First-principles data

formula, symmetry, case, expt., theory, remark, result
LiGaSn, Fmmm, -, -, BLYP, doubtful: it includes the strain energy of another functional's geometry, formation energy -0.1 eV atom⁻¹
NiCu2, I4/mmm, -2.4% uniaxial deformation along [110], -, optPBE-vdW, -, "near-Fermi-level density of states (DOS, window half-width ≈ 0.2 eV) 0.677 states/eV per atom; mean carrier speed at the Fermi energy 4.453 10⁵ m/s; strain energy per atom 1.678 meV per atom; uniaxial stress (tension positive) -1.801 GPa"
Zr2PdAg3In2, P-4m2, -, -, DFT-HSE06, doubtful: it includes the strain energy of another functional's geometry, formation energy -0.4 eV atom⁻¹
RbTlSiSe3, P1, -, -, SG4, doubtful: it includes the strain energy of another functional's geometry, mixing energy relative to Tl2SiSe3 and Rb2SiSe3 in the P-1 structure -2.025 meV per atom
CsKZrF6, P312, ε_biax = -3% in the (10-10) plane, -, PET-MAD-S 1.6 (machine-learned potential), -, atomic volume 22 Å³ per atom
Ti4RhAg, P4/mmm, -, -, DFT-PBEsol, -, C33 173.4 GPa; C44 89.57 GPa; direction-averaged Drude plasma frequency 3.425 eV; Drude plasma frequency for light polarized in the basal plane 3.662 eV; ω_p ∥ c 2.892 eV; ⟨ρλ⟩ (orientational average) 15.40 10⁻¹⁶ Ω m²
TiSSe, Pnma, -, -, DFT-r2SCAN, without LO-TO splitting, ω_max(Γ) 384 1/cm
Ba2LaTaO6, C2/m, -, -, DFT-PBEsol, -, "relative permittivity ε_r (electronic contribution, averaged over directions) 4.735; isotropically averaged refractive index n(λ → ∞) 2.176"
TaNb5, Cmmm, -, -, DFT-PBEsol, without LO-TO splitting, ω_max(Γ) 189 1/cm
Sr3Zn3BiAs2H3, R3, P = 2.5 GPa, -, DFT-PBEsol, without LO-TO splitting, ω_max(Γ) 1258 1/cm
Co6In2CN, Fm-3m, -, -, GAM, -, Poisson's ratio from the Hill-averaged bulk and shear moduli 0.228; polycrystalline P-wave velocity 5.858 km s⁻¹; polycrystalline transverse sound velocity 3.477 km s⁻¹; Debye temperature from elastic constants 507.6 K
wurtzite cadmium selenide, P63mc, P = 8 GPa, "CdSe (hexagonal, P63mc) at ambient pressure: band gap = 1.8 eV", GW (G0W0@PBE), -, "calculated direct gap E_g,dir 1.535 eV"
LaYS2, R3m, -, -, rSCAN, -, formation energy -2.3 eV atom⁻¹
Nb3Se2Te4, P3m1, P = 4 GPa, -, rVV10, -, atomic volume 25 Å³ per atom
MgPt2In, I4/mmm, -1.5% biaxial strain in the (001) plane, -, SevenNet-l3i5 (machine-learned potential), -, wavenumber of the lowest-lying optical phonon at the Brillouin zone centre (negative if imaginary) 90.70 1/cm
CuAl3, C2/c, -, -, r2SCAN+SOC, -, atomic volume 15 Å³ per atom
Rb2AsOF5, I4mm, -, -, vdW-DF2, doubtful, m_h* (harmonic average over directions) 3.818 m_e
Hf2CuAl, Pmmm, -, -, r2SCAN+SOC, -, calculated electronic band gap 0.0 eV
AlGaS3, Cc, -, -, WC, -, m_h* (harmonic average over directions) 1.345 m_e; mixing energy relative to Ga2S3 and Al2S3 in the Cc structure 2.310 meV per atom
Au2CdGeSe2S2, P1, -, -, DFT-PBEsol, without LO-TO splitting, ω_max(Γ) 393 1/cm
tin(II) bromide, C2/m, -, "SnBr2 (Pnma): band gap = 3.5 eV (single crystal, 300 K, optical absorption)", rVV10, -, "calculated direct gap E_g,dir 1.909 eV"
GaBNAs, P-6m2, ε_biax = -0.5% in the (0001) plane, -, HSE06+D3(BJ), -, calculated electronic band gap 0.4 eV
Fe2Pd7, Fmmm, -, -, MACE-MPA-0 (machine-learned potential), -, modulus of rigidity (Hill average) 62.69 GPa; Young's modulus (Voigt–Reuss–Hill average) 166.7 GPa; Poisson's ratio from the Hill-averaged bulk and shear moduli 0.330; polycrystalline P-wave velocity 4.812 km s⁻¹; polycrystalline transverse sound velocity 2.425 km s⁻¹; Debye temperature from elastic constants 329.5 K
LaCu2Si3, P6/mmm, -, -, DFT (LDA), -, formation energy -0.3 eV atom⁻¹